First-principles data

Compound, Symmetry, System, Theory, Remark, Result, observed
Bi2Cs, Fd-3m, -, PET-OMAD-S (machine-learned potential), -, V/N 37.1 Å^3/atom, -
Li5NaS3, Imm2, -, PBEsol, -, static k value 8.3, -
CdAg2Au, P-3m1, in the unit cell of AuAg2In, PBEsol+SOC, -, DOS within ~0.2 eV of E_F 0.311 states/eV per atom; Fermi velocity averaged over the Fermi surface 10.23 10⁵ m/s, -
MoCoSi4, P4/mmm, -, MACE-MPA-0 (machine-learned potential), -, V/N 12.5 Å^3/atom, -
γ-zirconium monohydride, -, under +0.75% shear between [001] and [100], r2SCAN, -, DOS within ~0.2 eV of E_F 0.437 states/eV per atom; Fermi velocity averaged over the Fermi surface 3.449 10⁵ m/s; direction-averaged ω_p 3.923 eV; direction-averaged ρλ 13.99 10⁻¹⁶ Ω m²; strain-induced change in total energy 0.144 meV/atom; shear stress 0.480 GPa, -
Al2Ti, Fm-3m, -, revPBE, -, DOS within ~0.2 eV of E_F 0.636 states/eV per atom; Fermi velocity averaged over the Fermi surface 4.168 10⁵ m/s, -
zinc monoselenide (ZnSe), -, in the unit cell of ZnS, PBE, -, electron effective mass m* 0.12 m_e, "unstrained ZnSe (cubic, F-43m): electron mass = 0.16 m_e"
gamma titanium monoaluminide, -, uniaxial strain ∥ [110]: -1.6%, PBEsol, -, DOS within ~0.2 eV of E_F 0.912 states/eV per atom; Fermi velocity averaged over the Fermi surface 3.695 10⁵ m/s; direction-averaged ω_p 5.006 eV; direction-averaged ρλ 8.417 10⁻¹⁶ Ω m²; strain-induced change in total energy 1.249 meV/atom; axial stress under uniaxial loading (tensile positive) -1.535 GPa, -
Ti2MoHfN4, P4mm, -, SevenNet-0 (machine-learned potential), -, bulk modulus K 264 GPa, -
AgFe, P4/mmm, -, PBE, doubtful: it includes the strain energy of another functional's geometry, "mixing enthalpy (reference states: Ag and Fe, both in space group Fm-3m) 335.1 meV/atom", -
Zr, Fm-3m, -, LDA, -, DOS within ~0.2 eV of E_F 1.433 states/eV per atom; Fermi velocity averaged over the Fermi surface 5.102 10⁵ m/s, -
rock-salt SnSe, Fm-3m, -, PBEsol, -, G_H 30.77 GPa; modulus of elasticity (Hill average) 78.08 GPa; c11 147.3 GPa; c12 10.71 GPa; c44 16.85 GPa; ν_H 0.269, "SnSe (Pnma): Young's modulus = 26.4 GPa (ultrasonic pulse echo), Poisson's ratio = 0.37 (ultrasonic pulse echo); SnSe (α, Pnma): shear modulus = 16 GPa"
TiWSi, P3m1, -, PBEsol, -, D_calc 9.211 g/cc; mean nearest-neighbour distance 2.565 Å; lattice parameter a 3.059 Å; unit-cell parameter c 5.779 Å; mean distance between the silicon site and the 6 closest atoms 2.584 Å, -
c-boron monophosphide, -, at 10 GPa, PBE, without LO-TO splitting, highest Γ-point phonon frequency 845 cm-1, "BP (zinc blende, F-43m) at ambient pressure: highest zone-centre phonon = 794 cm⁻¹ (300 K, Raman scattering)"
PtZrGe, F-43m, -, PET-OMAD-S (machine-learned potential), -, longitudinal acoustic velocity (polycrystalline average) 4.688 km s⁻¹; transverse acoustic velocity v_T in polycrystalline form 2.383 km s⁻¹; Debye characteristic temperature from elastic data 296.9 K, -
BaLiAs, P-6m2, -, SevenNet-0 (machine-learned potential), -, ΔE_f -0.99 eV atom⁻¹, -
Ni2HfSi2, I4/mmm, -, PET-OMAD-S (machine-learned potential), -, c44 90.71 GPa; ν_H 0.327; longitudinal acoustic velocity (polycrystalline average) 5.505 km s⁻¹; transverse acoustic velocity v_T in polycrystalline form 2.793 km s⁻¹; Debye characteristic temperature from elastic data 393.8 K, -
HfWTiC, P-6m2, -, PBEsol, -, V/N 14.8 Å^3/atom, -
calcium carbodiimide (CaCN2), R-3m, -, SevenNet-l3i5 (machine-learned potential), -, V/N 14.9 Å^3/atom, volume = 14.54 Å³/atom (diffraction)
AlAgRhRu, F-43m, -, PBEsol, -, min. optical phonon freq. at Γ (imag. as negative) 153.0 cm-1, -
ordered Mg0.5Zn0.5S0.5Se0.5, Pmm2, (010) in-plane biaxial strain of +1.6%, PBE, -, V/N 23.8 Å^3/atom, -
hcp hafnium metal, P6_3/mmc, (0001) in-plane biaxial strain of -1%, PBE, -, DOS within ~0.2 eV of E_F 0.795 states/eV per atom; Fermi velocity averaged over the Fermi surface 3.904 10⁵ m/s; strain-induced change in total energy 3.069 meV/atom; mean biaxial stress (tension positive) -2.154 GPa, -
zinc blende ZnO, -, (001) in-plane biaxial strain of +1.5%, PBEsol, -, D_calc 5.704 g/cc; mean nearest-neighbour distance 1.975 Å; smallest first-neighbour distance of zinc 1.975 Å; longest Zn–neighbour distance in the first coordination sphere 1.975 Å; out-of-plane strain normal to (001) -2.400 %, "unstrained ZnO (zincite, P63mc): density = 5.6 g/cm³ (synthetic)"
Nb2AlC MAX phase, P63/mmc, +3.6% uniaxial strain along [0001], PET-OMAD-S (machine-learned potential), -, strain-induced change in total energy 12.66 meV/atom; axial stress under uniaxial loading (tensile positive) 7.606 GPa, -
B2PSb, R3m, "+3% biaxial strain in the (0001) plane, other dimensions held", rev-vdW-DF2, -, computed E_g 0.61 eV, -
2H-carborundum, -, at 3 GPa, HSE03, -, computed E_g 2.95 eV, "SiC (2H, P63mc) at ambient pressure: band gap = 3.3 eV"
fluorite calcium difluoride, -, -, WC, -, electron effective mass m* 0.54 m_e, -
Al2ScN3, P3m1, uniaxial strain ∥ [0001]: +3%, GW (G0W0 from PBE), -, computed E_g 4.07 eV, -
AlInN2, R-3m, -, PBEsol, -, V/N 10.4 Å^3/atom, -
ScInAlN3, P3m1, -, PBEsol on HSE06 bands + SOC, -, "direction-averaged μ_e at 300 K 179.8 cm² V⁻¹ s⁻¹; 300 K electron mobility parallel to the basal plane 186.9 cm² V⁻¹ s⁻¹; μ_n (∥ c, T = 300 K) 165.8 cm² V⁻¹ s⁻¹; orientation-averaged mobility of holes at 300 K 82.02 cm² V⁻¹ s⁻¹; basal-plane hole mobility at 300 K 44.38 cm² V⁻¹ s⁻¹; μ_h (∥ c, 300 K) 157.3 cm² V⁻¹ s⁻¹", -
ordered In0.25Al0.75P, I-42m, -, PBEsol, -, transverse acoustic velocity v_T in polycrystalline form 3.692 km s⁻¹; Debye characteristic temperature from elastic data 440.2 K, -
zinc silicon nitride (ZnSiN2), R-3m, -, PBE, -, computed E_g 2.30 eV, -